Ba2CdAs2 (space group No. 36), (0 0 1) surface plane
functional: r2SCAN+rVV10
remark: may be polar
surface energy σ: 0.74 J/m2

Ba2NbO4 (space group No. 139)
functional: PBEsol
specific surface energy of the easiest face in its most favourable termination: 0.50 J/m2

La3AsS3 (space group No. 198), (1 0 0) surface plane
functional: r2SCAN
remark: on (100), with the saddle 0.34 eV below the gas
r2SCAN activation energy for NH3 dissociation from the gas phase: 0.00 eV

HfZrN (space group No. 31), (0 1 1) surface plane
functional: r2SCAN
remark: on the Zr side of (011), next to Zr
H2O dissociation barrier relative to the adsorbed molecule at the r2SCAN level: 0.04 eV
r2SCAN saddle-point energy for H2O dissociation: -1.116 eV

ScNi3Ge2 (space group No. 12)
functional: r2SCAN
remark: the magnetic order is undecided
net magnetization: 0.05 μB per atom

alpha-quartz-type GaAsO4 (space group P3121), (10-11) surface
functional: r2SCAN
surface energy σ: 0.95 J/m2

Ca4Ni3(CN)2C (space group No. 12)
functional: LDA
net magnetization: 0.00 μB per atom

Bi2TeSe2 (space group No. 160), (0001) surface plane
functional: r2SCAN+rVV10
surface energy σ: 0.17 J/m2

AuBe8Ge7As16 (space group No. 82)
functional: r2SCAN
E_f: -0.19 eV per atom

NaGdTi2O6 (space group No. 31)
functional: r2SCAN+U
remark: the magnetic order is undecided
net magnetization: 0.70 μB per atom

Lu15AlO16Se8 (space group No. 8), (0 1 0) surface plane
functional: r2SCAN
surface energy σ: 0.99 J/m2

C6H12O (space group No. 7)
functional: HSE06
calculated smallest valence-to-conduction band separation at the same k-point: 7.23 eV

Ga10Ge2O19 (space group No. 1)
functional: r2SCAN
hole polaron level above the VBM: 2.15 eV
STH binding energy: 0.925 eV

Zn2GeO4 (space group R-3), (3-1-21) surface
functional: r2SCAN
surface energy σ: 1.12 J/m2

GdWGe (space group No. 129)
functional: r2SCAN
E_f: -0.41 eV per atom

Ba2Pd (space group No. 62), (1 0 0) surface plane
functional: r2SCAN
surface energy σ: 0.34 J/m2

ThBi2 (space group No. 62), (2 1 0) surface plane
functional: r2SCAN
surface energy σ: 0.70 J/m2

Nb5Si3 (space group I4/mcm), (112) surface
functional: r2SCAN
workfunction: 3.70 eV

δ-HfN
functional: r2SCAN+rVV10
atomic volume: 11.5 Å3/atom
measured: volume 11.53 Å³/atom (diffraction)

KScHBP2O9 (space group No. 2)
functional: HSE06
calculated electronic band gap: 7.11 eV

Ba2Cu2S3 (space group No. 12)
functional: an optimally tuned hybrid with spin-orbit coupling
calculated electronic band gap: 2.11 eV

TaPt12Ag3 (space group P4/mmm)
functional: r2SCAN
density: 18.91 g/cm3
decomposition energy (negative if stable): 64 meV/atom
E_coh per atom: 5.49 eV per atom
density of states at the Fermi level: 0.85 per eV per atom

corundum (Al2O3)
functional: a fit to the RPA's screening (on r2SCAN's bands)
range-separation parameter μ: 1.52 Å⁻¹

Nd4GeSe3 (space group No. 139)
functional: r2SCAN+rVV10
remark: 90% if the elements aren't told apart
area fraction of the dominant facet family in the Wulff shape: 60 %

Al2GeSe (space group No. 115)
functional: r2SCAN+rVV10
atomic volume: 23.5 Å3/atom

LiInO2 (space group No. 141)
functional: HSE06
calculated electronic band gap: 3.45 eV
measured: band gap 4.0 eV (tetragonal, powder, UV-vis diffuse reflectance)

B2 ScIr
functional: r2SCAN
crystal elongation from the Wulff construction: 1
particle flatness (Wulff model): 1
area fraction of the dominant facet family in the Wulff shape: 54 %
area-averaged γ of the equilibrium crystal shape (ECS): 2.18 J/m2
energy of formation of a 5 nm nanocrystal: -0.840 eV per atom
sphericity Ψ of the equilibrium particle shape: 0.96

DyMn6Ge6 (space group No. 191), (10-10) surface plane
functional: RPBE
hydrogen adsorption energy calculated with the RPBE functional: -0.36 eV
nitrogen adsorption energy calculated with the RPBE functional: -1.14 eV
RPBE adsorption energy difference E_ads(H) − E_ads(N): 0.79 eV

K3Tb(PO4)2 (space group No. 11)
functional: r2SCAN
shear elastic modulus: 34 GPa
E-modulus: 86 GPa

Co5Al (space group No. 189)
functional: r2SCAN
E_f: -0.07 eV per atom

MgZnS2 (space group No. 122)
functional: DD-r2SCANH with spin-orbit coupling
energy by which the lowest direct gap exceeds the band gap with the DD-r2SCANH functional: 0.00 eV

Lu3Pd4 (space group No. 148)
functional: r2SCAN+rVV10
atomic volume: 19.0 Å3/atom